{"compound": "CaMgSn", "space_group": "F-43m", "method": "r²SCAN", "bulk modulus [GPa]": 38}
{"compound": "cubic Sr4TiTa3O12", "space_group": "No. 229", "method": "r²SCAN", "mean atomic volume [Å³/atom]": 12.8}
{"compound": "HfTiAl5Si", "space_group": "Pmm2", "system": "spin-orbit: if heavy", "method": "Ziman's formula (on r2SCAN's electron-phonon coupling, with PBEsol's spin-orbit correction)", "relative increase in electron-phonon resistivity with temperature at room temperature in r²SCAN (spin-orbit correction included, if any) [% per K]": 0.409}
{"compound": "cubic DyPdAgZn(110)", "space_group": "No. 216", "method": "GGA-PBEsol", "E_vac − EF [eV]": 3.77}
{"compound": "cubic Cs2Si2O3Se2", "space_group": "No. 215", "method": "HSE", "ΔHf [eV/atom]": -2.02}
{"compound": "Lu5RhAu9", "space_group": "I4mm", "method": "r²SCAN", "ρ × λ [10⁻¹⁶ Ω m²]": 22.4, "ρλ along the best axis [10⁻¹⁶ Ω m²]": 18.7, "worst-axis ρλ product [10⁻¹⁶ Ω m²]": 36.6, "transport spin polarization (negative if minority spins dominate) [%]": 0.00}
{"compound": "rhombohedral indium sulfide", "space_group": "No. 167", "method": "a learned potential, on a structure that the potential relaxed and DFT didn't", "MLIP-relaxed volume (no DFT relaxation) [Å³/atom]": 21.60, "formation energy from a machine-learning potential on its own relaxed structure without DFT relaxation [eV/atom]": -0.734, "ML-potential decomposition energy (negative if stable, structure relaxed by the potential and not by DFT) [meV/atom]": 17, "experiment": "volume 21.83 Å³/atom (diffraction); In2S3 (I41/amd): formation enthalpy -85 kcal/mol (298 K)"}
{"compound": "AgAuGaAlTe4", "space_group": "I-4", "system": "temperature: 600, bands: hse06, carriers: holes, doping: 19", "method": "strained cells' stresses (r2SCAN)", "longitudinal modulus used as AMSET input [GPa]": 76}
{"compound": "orthorhombic CoTi4I3", "space_group": "No. 38", "system": "wavelength: 555, thickness: 200", "method": "r²SCAN", "smallest principal plasma frequency ħω_p [eV]": 0.00, "intermediate principal plasma energy normalized to the largest": 0.85, "R at 555 nm [%]": 29, "LSPR quality factor −ε′/ε″ (λ = 555 nm)": 0.00, "lightness index L*": 61, "a*": 2}
{"compound": "zinc-blende gallium nitride", "space_group": "No. 216", "method": "r²SCAN", "lattice contribution to the thermal conductivity at room temperature, maximized over direction (Boltzmann equation, r2SCAN functional) [W/(m K)]": 224.11, "r2SCAN gain in phonon thermal conductivity at room temperature with all elements monoisotopic [%]": 44.2}
{"compound": "brownmillerite-type Sr2Fe2O5", "space_group": "No. 46", "method": "r2SCAN+U", "computed E_gap [eV]": 2.28, "experiment": "Sr2Fe2O5 (Ima2): band gap 2.0 eV (film, optical transmission edge)"}
{"compound": "rhombohedral Mg4Hf3Zr9C3N13", "space_group": "No. 160", "method": "r²SCAN", "bulk modulus [GPa]": 240}
{"compound": "SnGeS2", "space_group": "P21/m", "system": "temperature: 600, bands: hse06, carriers: electrons, doping: 19", "method": "perturbation theory (r2SCAN)", "AMSET input high-frequency relative permittivity": 11.6}
{"compound": "LiGaTiGeO6", "space_group": "P1", "method": "r²SCAN", "bulk modulus [GPa]": 112}
{"compound": "tetragonal KAgSe2(111)", "space_group": "No. 127", "method": "r2SCAN+rVV10", "remark": "perhaps lowered by a distortion", "surface formation energy [J m-2]": 0.38}
{"compound": "2H-BaNiO3", "space_group": "P63/mmc", "method": "r2SCAN, harmonic", "min. optical phonon freq. at Γ (DFT-r2SCAN, neg. if imag.) [cm^-1]": 32, "r2SCAN frequency of the highest-lying Γ phonon before the LO-TO correction [cm^-1]": 648, "DFT (r2SCAN) frequency of the lowest-lying period-doubling lattice mode (imaginary taken as negative) [cm^-1]": -19, "wavenumber of the largest imaginary mode at the r²SCAN level (written as negative, 0 if absent) [cm^-1]": -21, "highest lattice vibrational frequency from the r2SCAN meta-GGA [cm^-1]": 660}
{"compound": "monoclinic bismuth niobate", "space_group": "No. 15", "method": "HSE", "computed E_gap [eV]": 3.72, "experiment": "BiNbO4 (Pnna): optical gap 3.08 eV (at an unstated temperature, by diffuse reflectance, on a polycrystal)"}
{"compound": "Cd2InSbTe2", "space_group": "Pmn21", "method": "r2SCAN+rVV10", "bulk modulus [GPa]": 43}
{"compound": "rhombohedral CsHo2Te3", "space_group": "No. 160", "method": "r²SCAN", "ΔHf [eV/atom]": -1.58}
{"compound": "orthorhombic ZnCoS2", "space_group": "No. 26", "method": "HSE", "computed Eg (direct) [eV]": 3.38}
{"compound": "orthorhombic Au2InGaTe4", "space_group": "No. 49", "method": "r2SCAN's bands fitted to HSE06's (with spin-orbit coupling)", "E_CBM − E_VBM of the bands used (HSE06+SOC) [eV]": 1.16}
{"compound": "monoclinic ditellurium pentoxide", "space_group": "No. 4", "method": "HSE", "computed E_gap [eV]": 3.22}
{"compound": "rhombohedral Lu2SbTe", "space_group": "No. 166", "method": "r2SCAN+rVV10", "net spin moment [μB/atom]": 0.00}
{"compound": "orthorhombic Sn7Ir3O20", "space_group": "No. 65", "system": "temperature: 300", "method": "r²SCAN", "remark": "without scattering by spins", "lattice contribution to the thermal conductivity at room temperature, maximized over direction (Boltzmann equation, r2SCAN functional) [W/(m K)]": 35.07, "isotope-pure κph at room temperature, averaged over directions (BTE, r2SCAN) [W/(m K)]": 30.68, "κ_lat along the a axis at room temperature from the phonon Boltzmann equation in r2SCAN [W/(m K)]": 26.82, "b-axis κl at room temperature obtained by solving the BTE with the r²SCAN functional [W/(m K)]": 27.13, "c-axis κ_lat at room temperature from first-principles Boltzmann transport (r²SCAN) [W/(m K)]": 35.07}